r2SCAN+SOC gives the v_Ir[0] defect (site 1 of 2) in orthorhombic Ir-Ni compound Ir₂Ni (No. 62) (24-atom cell, Ir-rich growth conditions) (remark: doubtful: it includes the strain energy of another functional's geometry) a formation energy of 1.54 eV.
r2SCAN+SOC gives the fluorite-type PtIn₂(311) surface (slab thickness = 7.7 Å) (remark: doubtful: it includes the strain energy of another functional's geometry) a γ_surf of 1.20 J/m2.
HSE gives the Cd_Zn defect in tetragonal BaLa₂ZnO₅ (barium lanthanum zinc oxide) (No. 140) (1 in every 4 substituted) a calculated largest energy gap near the Fermi level of 4.504 eV and a calculated energy of the lowest unoccupied state relative to the highest occupied state of 4.504 eV. When BaLa2ZnO5 (I4/mcm) is measured, the optical gap is 4.7 eV (roughly, from a Tauc plot for an indirect gap, at an unstated temperature, by diffuse reflectance, on a powder).
r²SCAN gives the orthorhombic Nb-Au compound NbAu(100) surface (No. 67) (slab thickness = 3.6 Å) a γ_surf of 1.83 J/m2.
HSE gives monoclinic Pb₃SnSe₄ (lead tin selenide) (No. 12) a calculated band-gap energy of 0.47 eV.
PBEsol+SOC predicts that orthorhombic Mn-Pt-Pd compound Mn₂PtPd (No. 47) (remark: not the ground state) has a total magnetic moment per atom of 2.18 μ_B/atom.
HSE predicts that a neutral S-on-Te antisite in HgZn2S2Te (P3m1) (24-atom cell) has a calculated largest energy gap near the Fermi level of 0.983 eV and a calculated energy of the lowest unoccupied state relative to the highest occupied state of 0.983 eV.
TASK predicts that a sheet of SnHfSe3 (P21/m) (1 layer) has an IP of 5.09 eV.